compound  space group  case  method  volume [Å³ per atom]  measured
Mo₄NbW  P3̄m1, #164  -  r2SCAN meta-GGA  16.0  -
CdZnSSe  Cm, #8  +0.5% biaxial strain in the (001) plane  r2SCAN meta-GGA  24.1  -
Ga2SeSTe  Cc  -  vdW-DF3-opt1  26.5  -
GeHfO4  C2221  -  r2SCAN meta-GGA  25.2  GeHfO4 (I41/a): volume 10.34 Å³/atom (diffraction)
Nb₂Ti  I4/mmm, #139  -  PET-OMat-S (machine-learned potential)  17.9  -
BiZn₃Sr₃As₂H₃  R3, #146  -  HSE06 hybrid DFT  20.1  -
half-Heusler MgPtSb  F-43m  +0.5% biaxial strain in the (110) plane  PET-OMat-S (machine-learned potential)  21.5  -
MgSe  R3m  +1% uniaxial strain along [1-100]  DFT (PBEsol)  26.2  -